First-principles data

CoPtSi2 in P2_1, (0 0 1) surface plane, film thickness 4.7 Å / PBEsol / mean distance to the nearest neighbour 2.327 Å / distance between the film's outermost nuclei 2.836 Å / shortest distance between two atoms 2.291 Å
rock-salt hafnium nitride in Fm-3m, Sn_{Hf}, 1 in every 27 substituted / PBEsol / density of states within about 0.4 eV of the Fermi level 0.281 states/eV per atom
PdNiGeSi in Pmn21, (010) surface, 10.9 Å film / PET-OMat-S (machine-learned potential) / surface energy 1.18 J/m²
LaRu2P2 in I4/mmm, (1 0 1) surface plane, film thickness 7.5 Å / PBE+rVV10L / work function 4.69 eV
WCr2P3 in P-6m2, neutral W_{Cr}, 24 atoms/cell / PBEsol / mean outward shift of the defect site's first shell of neighbours 0.069 Å / largest shift of a host atom 0.072 Å
Si2CGe in P3m1, Sb_{Ge}, 1 in every 9 substituted / r2SCAN+SOC (remark: doubtful: it includes the strain energy of another functional's geometry) / substitution energy 1.86 eV
Si9C in R3m, (11-20) surface plane, film thickness 7.4 Å / r²SCAN (remark: doubtful) / density of states within about 0.2 eV of the Fermi level 0.145 states/eV per atom
Ca4Bi2O in I4/mmm, (100) surface, 7.1 Å film / LDA / calculated band gap 0.00 eV
MgAl2 in Cmcm, (100) surface, 8.3 Å film / EAM (force field) / surface energy 0.75 J/m²
Bi2Te2Se in R3m, neutral V_{Bi} (next to 6 Te), vs. pure elements, 35 atoms/cell / PBE+D3(BJ) (remark: doubtful) / formation energy 2.49 eV
YCuTe2 in P3m1, (11-20) surface plane, film thickness 8.6 Å / PBEsol / ionization energy 4.69 eV
In3Ga2As5 in Imm2, (1 0 0) surface plane, film thickness 4.2 Å / PBE0 / electron affinity 3.10 eV
rutile (titanium dioxide), Hf_{Ti}, 1 in every 8 substituted / PBE / lattice constant a 4.686 Å / lattice constant c 3.007 Å / mean distance from the doped site to its 6 nearest neighbours 2.072 Å / change in volume per atom 3.038 %
molybdenum phosphide in P-6m2, (11-20) surface plane, film thickness 6.4 Å / PBE / calculated band gap 0.00 eV; vs lab value: bulk MoP (P-6m2): band gap 0 eV (a metal, no gap)
AlBN2 in P3m1, (11-20) surface plane, film thickness 8.6 Å / PBE / surface energy 0.93 J/m²
aluminum nitride in Fm-3m, C_{N}, 6.25% C doping / PBE (remark: doubtful) / net spin moment of the cell 0.342 μB / largest spin moment on one atom 0.111 μB
MgZnO2 in P3m1, neutral V_{O} (site 1 of 6), 48 atoms/cell / PBEsol / calculated widest gap near the Fermi level 0.869 eV / calculated gap between filled and empty levels 0.137 eV; vs lab value: Mg0.5Zn0.5O (alloy): band gap 4.5 eV (film)
TiNbCN in P4/mmm, (1 1 0) surface plane, film thickness 4.3 Å / PBEsol / surface energy 1.68 J/m²
ZrWN2 in P-6m2, (11-20) surface, 5.5 Å film / PBE / work function 3.21 eV
B2NP in P3m1, neutral V_{B} (4-fold site), vs. pure elements, 36 atoms/cell / PBEsol / formation energy 0.49 eV
Li2NiO2 in Immm, neutral V_{Li}, 45 atoms/cell / r²SCAN / calculated widest gap near the Fermi level 1.065 eV / calculated gap between filled and empty levels 0.000 eV
Sn3GeSi2 in Imm2, (0 1 0) surface plane, H-capped slab of thickness 4.3 Å / PBE / electron affinity 3.90 eV
LiBGeO4 in I-4, (100) surface, 9.1 Å film / HSE06@PBE / ionization energy 8.56 eV
NiAl in P4/mmm, Co substituting for Ni, under -1% of biaxial strain in the (001) plane, 1 in 16 / PBE / density of states within about 0.4 eV of the Fermi level 0.464 states/eV per atom